First-principles data

orthorhombic PtNb (#38), +1% uniaxial deformation along [001] | r2SCAN meta-GGA | distance from niobium to the furthest atom in its first coordination sphere 3.098 Å
RbTlO (R3m) | r2SCAN meta-GGA | volume per atom 24.3 Å³/atom
hexagonal In₃Ni₂Sr (#191) | BLYP | volume per atom 23.1 Å³/atom
orthorhombic RbHS (#63), under 3 GPa pressure | HSE06 hybrid DFT | calculated E_gap 4.41 eV
tetragonal CdTaHf (#129) | LAK | volume per atom 21.5 Å³/atom
ScW2Al4 (I4/mmm) | r2SCAN meta-GGA | electronic density of states near the Fermi level (within about 0.2 eV) 0.444 states/eV per atom
Rb4H2O2BrCl (Pm) | optPBE-vdW | E_form -1.70 eV per atom
orthorhombic Y₄Te₅Se₃ (#42) | r2SCAN meta-GGA (remark: doubtful: the cell and its end members may not have kept one structure) | energy of mixing ΔE_mix (reference states: YTe₂ and YSe₂, both in space group P4/nmm) 38.72 meV per atom
TiPt5P (P4/mmm), +0.75% shear strain between [110] and [001] | HSE06 hybrid DFT | calculated E_gap 0.00 eV
rhombohedral HfZrN₂ (#166) | DFT (PBEsol) | room-temperature resistivity 12.7 micro-ohm cm
monoclinic Cd₂Zn₃S₂Te₃ (#8) | PET-MAD-S 1.6 (machine-learned potential) | E_form -0.69 eV per atom
orthorhombic LiBF₄ (#63) | r2SCAN meta-GGA | volume per atom 10.3 Å³/atom; vs experiment: LiBF4 (P3121): volume 12.67 Å³/atom (200 K, diffraction)